Benchmark for C6H14Cl4N2Pd (P-1)

Volume: lab: 10.79 Å³/atom (293 K, diffraction) | calculated: r2SCAN+rVV10 10.3 Å³/atom